Simulation summary

We ran r2SCAN on Zn2BeO3 [Cmc21] and found that its E_form is -2.06 eV/atom.

We ran r2SCAN on Ge₅Si₁₁ [#1] and found that its E_form is 0.01 eV/atom.

When B₂S₃ (diboron trisulfide) [#14] is calculated with HSE06, the computed Eg (direct) is 3.27 eV.

We ran r2SCAN on B2 AgLi and found that its modulus of rigidity (G) is 13.1 GPa and its elastic modulus is 36 GPa.

We ran r2SCAN on A15 IrTi₃ [#223] and found that its average volume per atom is 15.7 Å³/atom. Experiment gives it a volume of 15.64 Å³/atom (diffraction).

We ran HSE06 on GeSiO₄ [#152] and found that its computed band gap Eg is 6.49 eV.

When AlSbO₄ (aluminum antimonate) [#65] is calculated with HSE06, the computed Eg (direct) is 3.94 eV, the computed Eg (with SOC) is 3.95 eV, the density ρ is 5.80 g/cm^3 and the signed distance to the hull of all other phases (positive above) is 8 meV atom⁻¹.

When the (213) surface plane of Ir₃Ru [#139] is calculated with r2SCAN, the electron work function is 5.00 eV.

We ran RPBE on Zn₁₇La₂ [#166] (remark: −2.06 eV on another face) and found that its energy of sulfur adsorption with the revised Perdew–Burke–Ernzerhof (RPBE) functional is -1.69 eV.

When GaCdSbTe [#31] (elements: metals) is calculated with r2SCAN+rVV10, the minimum site-exchange energy of two unlike atoms is 0.62 eV.

We ran r2SCAN on Ti2InN [P63/mmc] and found that its elongation of the equilibrium morphology is 1.26, its flatness of the equilibrium crystal shape is 1, its Wulff area ratio A_{hkl}/A_total for the dominant form is 43 %, its mean surface energy of the equilibrium morphology is 1.64 J/m2, its 5 nm particle formation energy is -1.020 eV/atom and its sphericity Ψ of the equilibrium particle shape is 0.92.

When ReTa₁₅Ag₁₆O₄₈ [#148] is calculated with r2SCAN, the average volume per atom is 12.1 Å³/atom.

We ran r2SCAN+rVV10 on Li₂B₂Se₅ [#63] and found that its K0 is 20 GPa.

We ran r2SCAN+rVV10 on Pb₂BaAs₂ [#166] and found that its density ρ is 7.36 g/cm^3, its signed distance to the hull of all other phases (positive above) is -93 meV atom⁻¹, its cohesive energy (E_coh) is 3.61 eV/atom and its DOS(EF) is 0.00 per eV per atom.

When the (001) surface plane of Hf₃Ge₂ [#127] is calculated with r2SCAN (remark: on the Hf side of (001), with the saddle 1.11 eV below the gas), the r2SCAN H₂O(g) dissociative chemisorption barrier is 0.00 eV.

When the (110) surface plane of Sn₃Se₄ [#55] is calculated with r2SCAN, the VBM depth below vacuum is 5.21 eV.

When the (11-20) surface of Y2Mn5Co12 [R-3m] is calculated with r2SCAN, the surface energy per unit area is 1.86 J/m2.

We ran r2SCAN on clinoenstatite-type magnesium metagermanate and found that its modulus of rigidity (G) is 74 GPa and its elastic modulus is 186 GPa.

When TaCoOs [P63/mmc] is calculated with r2SCAN, the modulus of rigidity (G) is 133 GPa and the elastic modulus is 346 GPa.

We ran r2SCAN on the (111) surface plane of δ-InNi (non-spin-polarized) and found that its electron work function is 4.46 eV.

When a neutral nitrogen vacancy (V_N) in GaNb₃N [#63] is calculated with r2SCANh, the change in net magnetic moment per vacancy is 0.00 μB.

When LaNi5Ge3 [Cmcm] is calculated with PBEsol, the average volume per atom is 14.6 Å³/atom.

We ran HSE06+D3 on SrLiSb [#62] and found that its average volume per atom is 25.3 Å³/atom. As measured, it has a volume of 27.29 Å³/atom (diffraction).

When ZnMg₂Se₂S [#9] is calculated with r2SCAN+rVV10, the K0 is 59 GPa.